DFT results

K$_{2}$ScTlCl$_{6}$ in R3, R3-ordered, unlike-pair fraction 80% by HSE06 => formation energy -2.0 eV per atom
MgGeO3 in P21/m, +3% uniaxial strain along [010] by LMBJ (remark: doubtful) => hole mass (harmonic mean over directions) 4.103 m_e
PtCu$_{4}$Ni$_{2}$ in P-1 by PET-OMat-S (machine-learned potential) => formation energy 0.0 eV per atom
MnCo$_{2}$Ge in Fm-3m, -2% equibiaxial strain in (111) by HISS (remark: doubtful) => volume 13 Å³ per atom
cinnabar-type HgSe, applied [11-20]–[1-100] shear of +2.4% by TASK => hole mass (harmonic mean over directions) 0.948 m_e, median energy of the optical transitions 4.366 eV [experiment: unstrained HgSe (zinc blende, F-43m): hole mass 0.78 m_e]
Mg$_{2}$Sc$_{2}$O$_{5}$ in P6$_{3}$/mmc, uniaxial strain ε = -3% along [1-100] by r2SCANh => calculated smallest direct gap 4.815 eV
21R-SiC in R3m, P = 2 GPa by GFN1-xTB (tight binding) => calculated band gap 2.2 eV [experiment: SiC (21R, R3m) at ambient pressure: band gap 2.86 eV (exciton energy gap, at 4.2 or 6 K)]
BeAg2SnTe4 in Fmm2, No. 42 by r2SCAN => density of states within about 0.4 eV of the Fermi level 0.193 states/eV per atom
Nb$_{5}$CoRu$_{5}$Pt in Imm2 by LDA => density of states within about 0.4 eV of the Fermi level 0.931 states/eV per atom
MoCr$_{2}$Ge in Ama2, -3% equibiaxial strain in (010) by MACE-MPA-0 (machine-learned potential) => volume 13 Å³ per atom
C15 ScIr2 in Fd-3m, on the lattice of UIr2 by PBEsol+D3(BJ) => Poisson's ratio (Hill average) 0.286, longitudinal speed of sound in a polycrystal 4.952 km/s, transverse speed of sound in a polycrystal 2.712 km/s, elastic Debye temperature 352.8 K
Pb$_{2}$SnMg$_{2}$Se$_{5}$ in I4mm by HSE12s => calculated band gap 0.9 eV
C$_{12}$H$_{8}$N$_{2}$O$_{4}$ in P-1 by DD-RSH-CAM => calculated band gap 4.6 eV
PbSb2O6 in P-31m, -1.5% biaxial strain in the (0001) plane by MACE-MPA-0 (machine-learned potential) => volume 15 Å³ per atom [experiment: unstrained PbSb2O6 (P-31m): volume 14.54 Å³/atom (diffraction)]
LuSiNO$_{2}$ in Imma, lattice fixed to that of LuTiNO$_{2}$ by PBEsol => onset of strong absorption (10 per μm) 3.491 eV, reflectance at 589 nm 20.16 %, refractive index at 589 nm 2.630, extinction coefficient at 589 nm 0.022, refractive index at 193 nm 2.670, extinction coefficient at 193 nm 1.355
NiPt in Amm2, +0.5% uniaxial strain along [001] by PBEsol => volume 13 Å³ per atom
TiZnCd2 in P4/mmm, No. 123 by HSE03 => lowest optical phonon at the zone centre (negative if imaginary) 84.70 cm⁻¹
Tl$_{2}$SeCl$_{4}$Br$_{2}$ in I4/mmm, +3% equibiaxial strain in (001) by LDA (remark: doubtful) => hole mass (harmonic mean over directions) 1.356 m_e
X2-Sc$_{2}$SiO$_{5}$, (001) in-plane biaxial strain of +1.5%, no out-of-plane cell relaxation by DD-r2SCANH => calculated smallest direct gap 7.421 eV
Cs$_{3}$Ag$_{2}$I in P4/mmm, uniaxial strain ε = -3% along [100] by PBEsol => calculated band gap 0.2 eV
LuLi4 in I4/m by HSE03 => density of states within about 0.2 eV of the Fermi level 0.567 states/eV per atom
CaLi in Pm-3m by mBEEF => density of states within about 0.2 eV of the Fermi level 0.922 states/eV per atom, mean Fermi velocity 5.445 10⁵ m/s
Na2YBiTe4 in P2/m by PBEsol (remark: doubtful) => mean electron effective mass 0.19 electron masses
Ag3CuS2 in I41/a, +0.8% biaxial strain in the (001) plane by PBEsol => calculated smallest direct gap 1.036 eV [experiment: unstrained Ag3CuS2 (jalpaite, I41/amd): optical gap 1.05 eV (optical reflectance)]